When the protactinium boride PaB₂ (P6/mmm, No. 191) is calculated with r2SCAN, the shear modulus μ is 203 GPa and the Young modulus is 455 GPa.
When the copper scandium oxide CuSc₃O₆ (P-1, No. 2) is calculated with r2SCAN, the maximum on-site magnetic moment is 0.08 Bohr magnetons, the volume magnetization μ_0M is 0.00 T and the min(E_non-FM) − E_FM is 2 meV per magnetic atom.
We ran r2SCAN+U on the magnesium manganese iron oxide Mg₁₁Mn₆Fe₆O₃₂ (R32, No. 155) and found that its magnetization M is 0.22 μB per atom.
We ran the study of a defect in HSE06 (with r2SCAN+rVV10's lattice and size correction) on the H interstitial (Hᵢ) in RhSiSe₃ (R-3, No. 148) and found that its donor level below the CBM (HSE06) is 0.71 eV, its E_A − E_VBM of the defect (HSE06) is 0.83 eV, its deepest defect level from the nearest band edge (HSE06) is 0.71 eV and its HSE06 ΔE_form(H_i, q = +1) at the top of the valence band with the chemical potential taken from H₂ gas is 0.76 eV.
We ran r2SCAN on the potassium copper zirconium oxide KCu₃Zr₂O₆ (C2/m, No. 12) and found that its volume is 14.8 Å³ per atom.
We ran HSE06 on CaMn(BO₃)₂ (R-3, No. 148) and found that its calculated smallest valence-to-conduction band separation at the same k-point is 3.97 eV.
When interstitial He in orthorhombic NaTaO3 (Pnma) is calculated with r2SCAN (remark: in a cell of 20 atoms), the interstitial helium binding energy is -1.13 eV and the ΔV on adding one He atom is 6.5 Å^3.
We ran r2SCAN on B3 zinc oxide and found that its bulk modulus is 150 GPa. In the lab, ZnO (P63mc) shows a bulk modulus of 143 GPa.